{"compound": "Mg3Pb4S7", "space_group": "R-3m", "system": "+1.5% uniaxial strain along [0001]", "method": "PET-MAD-S 1.6 (machine-learned potential)", "energy relative to the unstrained structure [meV atom⁻¹]": 1.395, "σ (uniaxial, tension positive) [GPa]": 1.341}
{"compound": "YW2B6", "space_group": "P6/mmm", "method": "DFT-PBEsol", "remark": "without LO-TO splitting", "highest optical phonon frequency at Γ [1/cm]": 917}
{"compound": "MnO", "space_group": "#36", "method": "SevenNet-l3i5 (machine-learned potential)", "remark": "doubtful: it relaxed to a cell whose proportions differ from the given one's by over 8%", "average volume per atom [Å³ per atom]": 14.1, "expt.": "MnO (Fm-3m): volume 10.96 Å³/atom (diffraction)"}
{"compound": "LiTiPtIn", "space_group": "F-43m", "method": "DFT-PBEsol", "incompressibility [GPa]": 136}
{"compound": "CdPb₂Se₃", "space_group": "#164", "method": "HISS+SOC", "average volume per atom [Å³ per atom]": 26.7}
{"compound": "ordered ZnSe₀.₇₅Te₀.₂₅", "space_group": "#25", "method": "DFT (LDA)", "average volume per atom [Å³ per atom]": 22.0}
{"compound": "SnBrI₃", "space_group": "#4", "system": "at 1 GPa", "method": "rVV10", "longest Br–neighbour distance in the first coordination sphere [angstrom]": 2.524, "volumetric strain [%]": -7.946}
{"compound": "Nb₂PtNi", "space_group": "#123", "method": "PET-OMat-S (machine-learned potential)", "elastic constant C44 [GPa]": 120.0, "Poisson's ratio νH in the Hill approximation": 0.308}
{"compound": "Ta₂Mo₃C₂N₃", "space_group": "#187", "method": "DFT-PBEsol", "lowest optical-branch frequency at the BZ center (negative for an imaginary mode) [1/cm]": 90.64, "basal-plane ρe-ph at 300 K [μΩ-cm]": 22.84, "phonon-induced electrical resistivity in the c direction at 300 K [μΩ-cm]": 84.79, "λe-ph": 0.367, "electron MFP at 300 K [nm]": 8.411}
{"compound": "YMnFeAl₂C", "space_group": "#47", "method": "AM05", "remark": "doubtful: it includes the strain energy of another functional's geometry", "mixing energy relative to YMn₂Al₂C and YFe₂Al₂C in the P4/mmm structure [meV atom⁻¹]": 8.267}
{"compound": "ordered RbSrAs₀.₅Sb₀.₅", "space_group": "#99", "method": "TASK", "calculated minimum direct energy gap [eV]": 2.962}
{"compound": "ScInAlN₃", "space_group": "#156", "system": "(0001) in-plane biaxial strain of -1%", "method": "DFT (r2SCAN)", "calculated minimum direct energy gap [eV]": 2.588}
{"compound": "MgIn₂O₄", "space_group": "#11", "method": "vdW-DF3-opt2", "average volume per atom [Å³ per atom]": 13.5}
{"compound": "SrMg₂TeO₆", "space_group": "#148", "system": "at 2.5 GPa", "method": "GW (G0W0 from HSE06)", "calculated minimum direct energy gap [eV]": 6.846}
{"compound": "Sr₂NiCuP₂", "space_group": "#187", "method": "HISS", "incompressibility [GPa]": 78}
{"compound": "CaIn₂Ga₂", "space_group": "#164", "method": "hybrid DFT (HSE06)", "remark": "doubtful: it includes the strain energy of another functional's geometry", "heat of formation [eV/atom]": -0.21}